Benchmark for C2H9GeNO (Pnma)

Volume: calculated: r²SCAN+rVV10 9.28 Å³/atom | measured: 9.96 Å³/atom (153 K, diffraction)